Simulation summary

Within r²SCAN, Hf4CN3 (#166) is found to have a ratio of the second-largest to the largest principal plasma energy of 1, a solar absorptance of a flat surface of 20 %, a luminous transmittance in daylight (10 nm film) of 72 %, a localised surface plasmon Q factor (−ε_1/ε_2) for 800 nm light of 6.302, a reflectivity R(λ = 800 nm) of 94 % and a difference in reflectivity between polarization directions at a wavelength of 800 nm of 3 points. Within HSE, In2AlBi3 (I-4m2) is found to have a theoretical band gap of 0.00 eV. In the lab, AgGaSe2 (I-42d) shows a thermal conductivity of 1.1 W/(m K) (295 K, earlier value). Within Boltzmann equation in r2SCAN, chalcopyrite AGSe (#122) is found to have a relative coherence contribution to the lattice thermal conductivity at 300 K (BTE, r2SCAN) of 15.07 %, an anisotropy factor κ_lat(max)/κ_lat(min) at T = 300 K from the BTE with the r2SCAN meta-GGA of 1.14, a lattice thermal conductivity along the least conductive direction at 300 K (BTE, r2SCAN) of 0.75 W/(m K), a mean relative spectral width of the phonon modes at 300 K from Boltzmann transport theory at the r²SCAN level of 5.08 % and an average κ_L at 300 K (BTE, r2SCAN) of 0.82 W/(m K). BeCdS2 (#33) was studied in r²SCAN, where its formation energy from the elements equals -0.98 eV per atom. Within r²SCAN, CdAg2GeO4 (#82) is found to have an atomic volume of 14.0 Å³/atom. Hf5SrBa4O15 (#166) was studied in r²SCAN, where its mass density equals 8.13 g/cm^3, its energy relative to competing phases equals 9 meV/atom and its atomisation energy per atom equals 7.02 eV per atom. Ba6PtAu (P-31c) was studied in r²SCAN, where its atomic volume equals 51.9 Å³/atom. Within PBEsol, with the gap widened to HSE06's, defect chalcopyrite cadmium thiogallate (#82) is found to have an ion-clamped dielectric constant (E_g increased to the HSE06 value) of 5.2 and a static relative permittivity ε_r with the bandgap opened to match HSE06 of 8.6. Zr8O3N2 (#12) was studied in r²SCAN, where its electrical resistivity of a square nanowire 8 nm wide at 300 K (r2SCAN, with any SOC correction) equals 117.1 uOhm cm, its electron transport relaxation time τ_tr at 300 K (Drude model, r2SCAN, incl. any SOC correction) equals 14.0 fs, its r2SCAN Ziman electron-phonon resistivity at 77 K, SOC-corrected where applicable equals 13.22 uOhm cm, its ħω_p (r2SCAN, incl. any SOC correction) equals 1.74 eV, its relative increase in electron-phonon resistivity with temperature at 300 K in r²SCAN (spin-orbit correction included, if any) equals 0.395 % per K and its resistivity anisotropy ρ_max/ρ_min (r2SCAN, with any spin-orbit correction) equals 1.85. graţianite (MnBi2S4) was studied in r2SCAN+rVV10, where its formation energy from the elements equals -0.64 eV per atom. HfSc3N4 (#221) (spin-orbit: if heavy) was studied in the bands' velocities (r2SCAN, with PBEsol's spin-orbit correction), where its ħω_p (r2SCAN, incl. any SOC correction) equals 5.06 eV. Within r2SCAN+rVV10, Ag3K2CsAs2 (#166) is found to have a bulk modulus K of 28 GPa. defect chalcopyrite CdGa2Te4 (I-4) was studied in HSE, where its theoretical minimum vertical gap between the valence and conduction bands equals 2.02 eV and its theoretical E_gap with SO coupling equals 1.71 eV. Within r²SCAN, InHg2CuS4 (#82) (temperature: 300) is found to have a r2SCAN BTE 4ph share of heat-carrying phonon scattering at T = 300 K of 36.6 % and a phonon mean free path at 50% cumulative lattice thermal conductivity at 300 K (BTE, r2SCAN) of 22.3 nm. Within r²SCAN, dolomite-type CaSnB2O6 is found to have a formation energy from the elements of -2.63 eV per atom. FeV3 (#223) was studied in GGA-PBEsol, where its atomic volume equals 12.1 Å³/atom. Experimentally, RuSb2 (Pnnm) has a formation enthalpy of -50.39 kJ/mol, or -0.1741 eV/atom (powder, high-temperature direct synthesis calorimetry). Within r²SCAN, marcasite-type RuSb2 (Pnnm) is found to have a formation energy from the elements of -0.29 eV per atom. Pd4AuB (C2/m) was studied in linear response in r2SCAN, where its λ_ep (r2SCAN) equals 0.13. Within PBE0, Ga4Ba3O9 (#2) is found to have a theoretical band gap of 5.42 eV. Within r²SCAN, PtPb2 (I4/mcm) is found to have an atomic volume of 23.8 Å³/atom. Pb2Au2Pd (#166) (spin-orbit: if heavy) was studied in Eliashberg theory (on r2SCAN's linear response, with PBEsol's spin-orbit correction), where its isotropic Eliashberg T_c equals 1.3 K, its anisotropic Migdal–Eliashberg critical temperature T_c (r²SCAN, SOC-corrected where applicable) equals 1.3 K, its λ equals 0.66, its logarithmic moment ω_log of the Eliashberg spectral function at the r2SCAN level, after any spin-orbit correction equals 5.6 meV, its Sommerfeld coefficient γ (r2SCAN, SOC-corrected where applicable) equals 8.48 mJ/(mol K²) and its clean-limit λ_L (r2SCAN, SOC-corrected where applicable) equals 38 nm. PbSe2 (lead diselenide) (#164) was studied in Meep, on r2SCAN, where its wire-grid PER at 365 nm equals 17.1 dB and its TM transmittance of the wire-grid polarizer at 365 nm equals 62 %. CuAlTe2 (copper aluminum ditelluride) (#122) (gap: HSE06, wavelength: 1550, thickness: 500) was studied in r2SCAN with independent particles and HSE06's gap, where its polarization-dependent absorption edge shift equals 0.07 eV, its absorption coefficient at 1550 nm equals 0.00 per μm, its photovoltaic efficiency limit for an absorber thickness of 500 nm equals 15.7 % and its independent-particle electronic dielectric constant equals 7.96. Ca2NdTaO6 (Pc) was studied in r²SCAN, where its formation energy from the elements equals -3.42 eV per atom. Ni21Ge2B6 (#225) was studied in r²SCAN, where its magnetic moment equals 0.05 μB per atom. Within linear response in r2SCAN, Al3RhCa2 (#194) is found to have an electron-phonon coupling strength from r²SCAN with any correction for spin-orbit interaction of 0.36. Sc3LaTe6 (#11) (temperature: 300, mass of: Te, mass: 32.0) was studied in Boltzmann equation in r2SCAN+rVV10, with Te's mass set to 32, where its average lattice thermal conductivity at 300 K (BTE, r2SCAN) with the atomic mass of one element changed equals 2.17 W/(m K), its lattice thermal conductivity along the most conductive direction at 300 K (BTE, r2SCAN, atomic mass of one element changed) equals 3.20 W/(m K), its κ_lat along the lowest-conductivity axis (T = 300 K, BTE, r²SCAN, mass of one atomic species changed) equals 1.27 W/(m K), its lattice thermal conductivity anisotropy κ_max/κ_min at 300 K with one element's mass changed (BTE, r2SCAN) equals 2.52, its direction-averaged κ_L at 300 K without isotope scattering (r2SCAN phonon BTE, modified atomic mass for one element) equals 2.18 W/(m K) and its average frequency-normalised phonon broadening at 300 K from Boltzmann transport in r2SCAN with a modified mass for one element equals 1.61 %. Sc2MgO4 (#227) was studied in r2SCAN+rVV10, where its modulus of elasticity in shear equals 80 GPa and its Young's modulus of elasticity equals 207 GPa. Within Boltzmann equation in r2SCAN+U, TiMnLu2O6 (#14) (remark: without scattering by spins) is found to have a ratio of the largest to the smallest principal lattice thermal conductivity at 300 K in r2SCAN with a Hubbard U correction of 1.2, a lattice thermal conductivity κ_l along the lowest-conductivity direction, calculated with r²SCAN+U at 300 K of 2.06 W/(m K) and an average lattice thermal conductivity at 300 K from the Boltzmann transport equation with r2SCAN+U of 2.27 W/(m K). Within G0W0@HSE06, with spin-orbit coupling where it matters, at 300 K, In3PTe3 (#31) (start: HSE06, carriers: holes) is found to have a p-type DOS effective mass m_d* at the G₀W₀ level of 0.67 m₀. SnHf3 (#139) was studied in Ziman's formula (on r2SCAN's electron-phonon coupling, with PBEsol's spin-orbit correction), where its relative increase in electron-phonon resistivity with temperature at 300 K in r²SCAN (spin-orbit correction included, if any) equals 0.348 % per K. BiTeO4 (#9) was studied in GGA-PBEsol, where its maximum longitudinal piezoelectric constant e_33 equals 2.40 C/m², its largest d_33 over all crystal orientations equals 23.07 pC/N, its maximum piezoelectric voltage constant g_33 equals 59.7 mV m/N, its max. piezoelectric shear coefficient d_shear equals 55.8 pC/N, its d_h equals 4.8 pC/N and its maximum thickness-extensional electromechanical coupling k_t² equals 7.8 %.